Calculated properties

[LDA] Fe2RuCd (space group Fm-3m): calculated band gap = 0.00 eV
[PBE] YScO3 (space group R3c): calculated band gap = 4.53 eV; vs expt.: YScO3 (amorphous): band gap 6.0 eV (film)
[HSE06] hafnium disulfide, two-dimensional (2D) nanosheet, uniaxial strain of +3% in the sheet plane, transverse to the shortest primitive vector: calculated band gap = 2.03 eV
[PW91] magnesium arsenide (space group Pn3̄m), fixed Mg₃P₂ cell: calculated band gap = 0.82 eV; vs expt.: unstrained Mg3As2 (cubic, Ia-3): band gap 2.6 eV
[HSE06] magnesium metagermanate (space group Cm), under +4.5% shear between [010] and [100]: calculated band gap = 1.56 eV; vs expt.: unstrained MgGeO3 (Pbca): optical gap 5.68 eV (polycrystal, 295 K, diffuse reflectance)
[HSE06@PBE] La₂WO₆ (lanthanum tungsten oxide) (space group I4̄2m), +2% equibiaxial strain in (001), other strain components zero: calculated band gap = 5.86 eV
[LDA] ordered Sn₀.₂₅Si₀.₂₅Ge₀.₅ (space group P3m1), (0001) plane strained biaxially by +1.6%: calculated band gap = 0.00 eV
[PBE] Cu₃Sn intermetallic (space group Pmmn), at p = 9 GPa: calculated band gap = 0.00 eV; vs expt.: Cu3Sn (Cmcm) at ambient pressure: band gap 0 eV (metallic, no gap)